## InGa3TeSe3 (P3m1), +1.2% shear strain between [1-100] and [11-20]
MACE-MPA-0+D3(BJ) (machine-learned potential) results
remark: without LO-TO splitting
highest zone-center phonon: 271 cm-1

## SnMoW2S8 (P-6m2)
GFN1-xTB (tight binding) results
remark: doubtful: it relaxed to a cell whose proportions differ from the given one's by over 8%; without LO-TO splitting
highest zone-center phonon: 431 cm-1

## dhcp Al, biaxially strained by +2% in the (0001) plane
EAM (force field) results
remark: without LO-TO splitting
highest zone-center phonon: 315 cm-1

## B2 NiAl (Pm-3m)
DFT (PBEsol) results
remark: without LO-TO splitting
highest zone-center phonon: 304 cm-1

## Al4PAs2Sb (Cm)
PET-MAD-S 1.6+D3(BJ) (machine-learned potential) results
remark: without LO-TO splitting
highest zone-center phonon: 414 cm-1

## PbRb2PBr (Cmmm)
DFT (LDA) results
remark: without LO-TO splitting
highest zone-center phonon: 250 cm-1

## Ti3NbSi4 (Pmmm)
PET-OMat-S (machine-learned potential) results
remark: without LO-TO splitting
highest zone-center phonon: 380 cm-1

## Heusler InCu2Lu, at p = 15 GPa
DFT (PBE) results
remark: without LO-TO splitting
highest zone-center phonon: 194 cm-1

## zincblende PbSe
DFT (LDA) results
remark: without LO-TO splitting
highest zone-center phonon: 130 cm-1
observed: PbSe (NaCl type, Fm-3m): zone-centre TO phonon 44 cm⁻¹ (77 K)

## Sc4ZnCdO8 (F-43m), same cell size and shape as CdZnIn4O8
DFT (PBEsol) results
remark: without LO-TO splitting
highest zone-center phonon: 582 cm-1

## ordered AlSb0.75As0.25 (P-43m)
DFT (LDA) results
remark: without LO-TO splitting
highest zone-center phonon: 360 cm-1

## wurtzite InN, biaxially strained by -0.75% in the (0001) plane
DFT (PBEsol) results
remark: without LO-TO splitting
highest zone-center phonon: 568 cm-1
observed: InN (F-43m): highest zone-centre phonon 457 cm⁻¹ (film, Raman scattering)

## ordered HgSe0.5Te0.5 (P3m1), same cell size and shape as Cd2SeTe
DFT (PBEsol) results
remark: without LO-TO splitting
highest zone-center phonon: 167 cm-1

## BN (P-6m2), uniaxial strain ε = +0.5% along [11-20]
rev-vdW-DF2 results
remark: without LO-TO splitting
highest zone-center phonon: 1338 cm-1
observed: unstrained BN (hexagonal layered (h-BN), P63/mmc): highest zone-centre phonon 1365 cm⁻¹ (powder, Raman spectroscopy)

## GeSe, sheet, +1% biaxial strain in its plane
PET-OMat-S (machine-learned potential) results
remark: doubtful: it relaxed to a cell whose proportions differ from the given one's by over 8%; without LO-TO splitting
highest zone-center phonon: 234 cm-1

## Ga2In2SbAs3 (Pm)
MACE-MPA-0+D3(BJ) (machine-learned potential) results
remark: without LO-TO splitting
highest zone-center phonon: 247 cm-1